| Formula | Space group | measured | Theory | Result |
|---|---|---|---|---|
| CaI5K2Li | #36 | - | r2SCAN+rVV10 | convex hull distance ΔE_hull 1 meV atom⁻¹; cohesive energy per atom 3.12 eV/atom; mass per unit volume 3.71 g/cm^3; E_form (SOC) -1.661 eV/atom |
| Au2GaZn | #123 | - | r²SCAN | Au 5d orbital occupancy per atom 9.7; centre of gravity of the occupied Au 5d states with respect to the Fermi energy -5.07 eV; Zn 3d orbital occupancy per atom 10; centre of gravity of the occupied Zn 3d states with respect to the Fermi energy -7.94 eV; Ga 4s orbital occupancy per atom 1.5; centre of gravity of the occupied Ga 4s states with respect to the Fermi energy -6.09 eV |
| palladium metaarsenate | #53 | - | r2SCAN shifted to the HSE06 gap | refractive index extrapolated to infinite wavelength 1.83; ε∞ 3.36; refractive index n (λ = 589 nm) 1.87; zero-frequency electronic birefringence Δn(0) 0.111; birefringence at a wavelength of 589 nm 0.127; Vd 31 |
| NbRb3Se2Te2 | #42 | - | r2SCAN+rVV10 | mh* (∥ b) 0.65 mₑ; effective hole mass along the crystallographic c axis 1.1 mₑ; hole effective mass along [100] 3.2 mₑ |
| Ni4Sb3SnSr2 | #115 | - | r²SCAN | PDOS(EF) of strontium 4d orbitals per eV per atom of Sr 0.36; PDOS(EF) of nickel 3d orbitals per eV per atom of Ni 0.64; PDOS(EF) of tin 5s orbitals per eV per atom of Sn 0.097; PDOS(EF) of tin 5p orbitals per eV per atom of Sn 0.31; PDOS(EF) of antimony 5s orbitals per eV per atom of Sb 0.044; PDOS(EF) of antimony 5p orbitals per eV per atom of Sb 0.40 |
| ClCrO3Sr2 | #129 | - | r2SCAN+U shifted to the HSE06 gap | ordinary-ray index of refraction at a wavelength of 589 nm 1.95; n (E ∥ c, λ = 589 nm) 1.96 |
| Ca2Au3Si | Pmm2 | - | r²SCAN | DOS at EF with SOC 0.37 per eV per atom |
| Al3IrLa2 | #166 | - | r²SCAN | DOS at EF with SOC 0.38 per eV per atom; cohesive energy with SOC 4.81 eV/atom |
| LaMnOSe2 | #12 | - | r²SCAN | O 2p orbital occupancy per atom 4.8; centre of gravity of the occupied O 2p states with respect to the Fermi energy -4.39 eV; Se 4p orbital occupancy per atom 4.6; centre of gravity of the occupied Se 4p states with respect to the Fermi energy -2.99 eV |
| FeMoV2 | #123 | - | r²SCAN | colour parameter L* 81; CIELAB a* -2; b* 1; C* value in CIELAB color space 2 |
| CoLa2Se | #63 | - | r2SCAN+rVV10 | mean La Bader volume 25.9 Å3; mean Co Bader volume 25.3 Å3; mean Se Bader volume 32.1 Å3 |
| InP2RbS7 | #5 | - | r2SCAN+rVV10 | convex hull distance ΔE_hull 0.0 meV atom⁻¹; cohesive energy per atom 3.58 eV/atom; mass per unit volume 2.93 g/cm^3 |
| CuPd12Sc3 | #123 | - | r²SCAN | ρλ figure of merit along the worst transport axis 20.9 ×10⁻¹⁶ Ω m² |
| GePt3 | #140 | - | r²SCAN | formation enthalpy -0.3 eV/atom |
| C14 Al2Ca | - | - | r²SCAN | mean Ca Bader volume 14.6 Å3; mean Al Bader volume 24.6 Å3 |
| SiO2 | Pm-3m | SiO2 (P3221): volume = 12.57 Å³/atom (diffraction) | r²SCAN | volume 23 Å^3/atom |
| F9HgK3Ni2 | #164 | - | r2SCAN+U | volume 15 Å^3/atom |
| Ag5Al2Au4 | #10 | - | r²SCAN | colour parameter L* 87; CIELAB a* -1; b* 4; C* value in CIELAB color space 4 |
| CaRu2Y3 | #123 | - | r²SCAN | number of interstitial electrons per formula unit 0.48 |
| Cs2TeAt6 | Fm-3m | - | r2SCAN+rVV10 | Cs 5p orbital occupancy per atom 6.0; cesium 5p band centre (filled states only, valence band top at zero) -7.91 eV; Te 5s orbital occupancy per atom 2.0; tellurium 5s band centre (filled states only, valence band top at zero) -11.37 eV; Te 5p orbital occupancy per atom 3.4; tellurium 5p band centre (filled states only, valence band top at zero) -4.19 eV |
| AsAu3Ba2 | #69 | - | r²SCAN | average Bader charge of Ba 1.39 e; average Bader charge of Au -0.68 e; average Bader charge of As -0.74 e |
| MnO6PtSb | #7 | - | r2SCAN+U | 11 component of the elastic stiffness tensor in Voigt notation 245 GPa; 12 component of the elastic stiffness tensor in Voigt notation 183 GPa; 13 component of the elastic stiffness tensor in Voigt notation 181 GPa; 22 component of the elastic stiffness tensor in Voigt notation 241 GPa; 23 component of the elastic stiffness tensor in Voigt notation 178 GPa; 33 component of the elastic stiffness tensor in Voigt notation 430 GPa |
| Dy3GaO6 | #36 | - | r²SCAN | minimum Ga–O interatomic distance 1.83 angstrom; minimum Dy–O interatomic distance 2.20 angstrom |
| C6H18N4O7S2 | #2 | - | r2SCAN+rVV10 | electron effective mass along an axis tilted 3 degrees from [011] 5.1 mₑ; me* (3° from a*) 19 mₑ; electron effective mass along an axis tilted 8 degrees from [01−1] 26 mₑ |